r2SCAN meta-GGA run on Ga4AsSb3 in P-43m finished: cell volume per atom = 27.3 Å³/atom
DFT (PBE) run on CoFePtNi in Pmmm, #47 finished: cell volume per atom = 12.4 Å³/atom
DFT (PBE) run on molybdenum(IV) telluride (MoTe₂), 2D sheet, -2.4% in-plane biaxial strain finished: E(ε) − E(0) = 14.70 meV per atom, average in-plane stress σ2D (+ tensile, − compressive) = -2.714 N/m
PBE+D3(BJ) run on SbTe in P6₃/mmc, #194 finished: cell volume per atom = 37.5 Å³/atom
PET-MAD-S 1.6 (machine-learned potential) run on NbPtS₄ in C2/m, #12 (remark: doubtful: it includes the strain energy of another functional's geometry) finished: ΔHf = -0.72 eV/atom
DFT (PBEsol) run on SbFeO₂F₂ in C2/c, #15, (100) biaxial strain, ε = +1% finished: magnetization M = 0.00 Bohr magnetons per atom
WC run on Nb₂RuCo₃ in P6₃/mmc, #194 finished: magnetization M = 0.25 Bohr magnetons per atom
DFT (PBEsol) run on Ba₃ZrSn₂O₉ in P4/mmm, #123, under an applied pressure of 6 GPa finished: computed band gap Eg = 1.89 eV
DFT (PBE) run on CuAsCl4 in C2/m (remark: doubtful: it includes the strain energy of another functional's geometry) finished: ΔHf = -0.51 eV/atom
DFT (PBE) run on PbTiO3 in Pm-3m, on the lattice of PbHfO3 finished: ν (Hill average) = 0.239, longitudinal sound speed in the polycrystalline material = 4.805 km s⁻¹, transverse wave speed cT in a polycrystalline solid = 2.813 km s⁻¹, θD^el = 382.4 K [lab value: unstrained PbTiO3 (phase not stated): Poisson's ratio 0.2 (approximate, ceramic with PbTiO3 main phase); unstrained PbTiO3 (P4mm): Debye temperature 337 K (polycrystal, calorimetric, specific heat)]
DFT (PBE) run on MnV₂CSn in P4/mmm, #123 finished: magnetization M = 0.00 Bohr magnetons per atom
PET-OMat-S (machine-learned potential) run on Ge₂SbGaSe₅ in P3m1, #156 (remark: doubtful: it includes the strain energy of another functional's geometry) finished: ΔHf = -0.27 eV/atom
DFT (PBEsol) run on SrMg₂Bi₂ in P3̄m1, #164, under uniaxial strain of -2.4% in the [112̄0] direction finished: cell volume per atom = 31.0 Å³/atom
HSE03 run on rutile manganese difluoride, (001) biaxial strain, ε = +3.6% (remark: not the ground state) finished: magnetization M = 1.67 Bohr magnetons per atom
r2SCAN meta-GGA run on Cu2InAl3 in Fmm2, +2.25% shear strain between [001] and [010] finished: computed band gap Eg = 0.00 eV
DFT (PBEsol) run on Si₃CGe₂ in P3m1, #156, (0001) biaxial strain, ε = -1.5% finished: computed band gap Eg = 0.00 eV
r2SCAN meta-GGA run on YAlN₂ in P6̄m2, #187 finished: ΔHf = -1.23 eV/atom
HSE06 hybrid DFT run on Cs2SnBrI5 in I4mm finished: computed lowest direct band-gap energy E_dir = 0.863 eV [lab value: Cs2SnBrI5 (alloy, Fm-3m): optical gap 1.38 eV (film, UV-vis-NIR absorption edge)]
PET-MAD-S 1.6 (machine-learned potential) run on Hf₅CN₄ in R3̄m, #166, +1.5% strain along the [11̄00] axis, no transverse cell relaxation finished: E(ε) − E(0) = 3.120 meV per atom, longitudinal stress in uniaxial tension (+) or compression (−) = 5.672 GPa
DFT (PBE) run on silver(I) tellurite (Ag₂TeO₃) in C2/m, #12 finished: cell volume per atom = 20.4 Å³/atom [lab value: Ag2TeO3 (P21/c): volume 15.13 Å³/atom (diffraction)]
DFT (PBEsol) run on TiWO₄ in I4̄m2, #119 finished: cell volume per atom = 10.8 Å³/atom
PBE+D3(BJ) run on SbVSe₄ in P6̄m2, #187, (0001) plane strained biaxially by +2%, remaining dimensions unchanged finished: avg. NN distance rNN = 2.672 Å, minimum first-shell coordination distance d_min of Se = 2.554 Å, largest Se–ligand distance in the first coordination shell = 2.790 Å
r2SCAN meta-GGA run on CoNi₃Si₄ in R3, #146 finished: density of states at the Fermi level = 0.212 states/eV per atom
PET-OMat-S (machine-learned potential) run on SbNbTe5 in Pm finished: ΔHf = 0.06 eV/atom
DFT (PBE) run on AuGaSeTe in P3m1, #156, under an applied pressure of 2 GPa finished: N(E) within ~0.2 eV of EF = 0.213 states/eV per atom, average electron speed at the Fermi level = 2.876 10⁵ m/s
DFT (PBEsol) run on α-quartz silicon dioxide, (0001) biaxial strain, ε = -3% finished: out-of-plane strain ε⊥ for the (0001) orientation = 0.607 %
GW (G0W0 from PBEsol) run on ScGe2SbSe5 in P3m1 finished: computed band gap Eg = 0.88 eV
DFT (PBE) run on Mg₂Zn₄SSe₅ in P3m1, #156, (0001) biaxial strain, ε = +0.8% finished: cell volume per atom = 24.3 Å³/atom
PBE0@PBE run on CdHgZn₂S₄ in Cm, #8, under an applied pressure of 6 GPa finished: computed band gap Eg = 2.72 eV
HSE06@PBE run on HgInGaSe₄ in Aem2, #39, under an applied pressure of 1 GPa finished: computed lowest direct band-gap energy E_dir = 1.136 eV
DFT (PBE) run on Zr₆Fe₇Al₁₆ in Fm3̄m, #225 finished: cell length a = 12.11 Å
r2SCAN+D3(BJ) run on ZnAl2SiO6 in I4/m finished: electron band mass = 0.35 m_0